Q: What does PET-OMat-S (machine-learned potential) give for Cs2LiSb (space group Cmcm, #63)?
A: The bulk modulus K is 11 GPa.

Task: estimate the SevenNet-l3i5 (machine-learned potential) result for ordered Mg0.2Zn0.8Se0.2Te0.1S0.7 (space group Pm, #6).
Answer: bulk modulus K 60 GPa

Task: estimate the PBEsol result for Zr2BTe (space group P6_3/mmc, #194).
Answer: bulk modulus K 128 GPa

Task: estimate the PET-MAD-S 1.6 (machine-learned potential) result for Sr2Ir3Rh (space group R-3m, #166).
Answer: bulk modulus K 141 GPa

Task: estimate the PET-MAD-S 1.6 (machine-learned potential) result for Li2BaCd2Ge2 (space group R-3m, #166).
Answer: bulk modulus K 38 GPa

Task: estimate the PBEsol result for YMoN3 (space group Pmc2_1, #26).
Answer: bulk modulus K 152 GPa

Q: What does MACE-MPA-0 (machine-learned potential) give for WMoCrC3 (space group P3m1, #156)?
A: The bulk modulus K is 345 GPa.

Q: What does PBEsol give for ScAu8Ga2 (space group C2/m)?
A: The bulk modulus K is 131 GPa.

Q: What does HSE06 give for Gd2S3-type Sc2O3 (space group Pnma)?
A: The bulk modulus K is 171 GPa.
When Sc2O3 (Ia-3) is measured, the bulk modulus is 189 GPa (powder, equation of state).

Task: estimate the PBEsol result for La3CuO6 (space group P2/m, #10).
Answer: bulk modulus K 130 GPa

Q: What does SevenNet-0 (machine-learned potential) give for Sc3CoZn2 (space group P4/mmm, #123)?
A: The bulk modulus K is 83 GPa.

Task: estimate the MACE-MPA-0 (machine-learned potential) result for Li2Cu2TiS4 (space group I-42m).
Answer: bulk modulus K 39 GPa

Task: estimate the EAM (force field) result for Co8NiPt2 (space group Cm, #8).
Answer: bulk modulus K 188 GPa

Task: estimate the SevenNet-l3i5+D3(BJ) (machine-learned potential) result for Y2NBr3 (space group C2/m, #12).
Answer: bulk modulus K 23 GPa

Task: estimate the PET-OMat-S (machine-learned potential) result for Pd2AgSn2 (space group P-3m1, #164).
Answer: bulk modulus K 92 GPa

Task: estimate the PBEsol result for ordered MgS0.75Te0.125Se0.125 (space group I-42m, #121).
Answer: bulk modulus K 53 GPa

Task: estimate the PBEsol result for Pt6NiZn2 (space group Fmmm, #69).
Answer: bulk modulus K 243 GPa

Task: estimate the HSEsol result for Ti3V2Al (space group Cmmm).
Answer: bulk modulus K 143 GPa

Q: What does PBEsol give for ordered Cd0.8Zn0.2S0.2Se0.8 (space group R3m, #160)?
A: The bulk modulus K is 55 GPa.

Q: What does r²SCAN give for Rb2KNaCu2As2 (space group Pm)?
A: The bulk modulus K is 20 GPa.

Q: What does PBEsol give for VPt5Ni6 (space group Immm, #71)?
A: The bulk modulus K is 258 GPa.

Q: What does r²SCAN give for CoPt2Ni3 (space group P3m1, #156)?
A: The bulk modulus K is 218 GPa.

Task: estimate the PBEsol result for Ba2SiTe4 (space group P2_1/m, #11).
Answer: bulk modulus K 26 GPa

Q: What does PBEsol give for SrThCl6 (space group R-3)?
A: The bulk modulus K is 9 GPa.

Q: What does PBEsol give for La5PSb4 (space group I4/mmm)?
A: The bulk modulus K is 60 GPa.

Q: What does PBEsol give for ordered ZnGa1.5Al1.5 (space group Immm, #71)?
A: The bulk modulus K is 72 GPa.

Task: estimate the EAM (force field) result for Co7Cu2Ag (space group Amm2, #38).
Answer: bulk modulus K 155 GPa

Task: estimate the r²SCAN result for Sc5Fe (space group P-1).
Answer: bulk modulus K 64 GPa

Task: estimate the MACE-MPA-0 (machine-learned potential) result for ScTi4In5 (space group P4/mmm, #123).
Answer: bulk modulus K 90 GPa

Task: estimate the r²SCAN result for ScZr3O (space group Pm-3m, #221).
Answer: bulk modulus K 120 GPa

Task: estimate the PET-OMAD-S (machine-learned potential) result for ordered RuPdSb0.75As0.25 (space group P-43m, #215).
Answer: bulk modulus K 166 GPa

Q: What does r²SCAN give for WPt5 (space group R32, #155)?
A: The bulk modulus K is 297 GPa.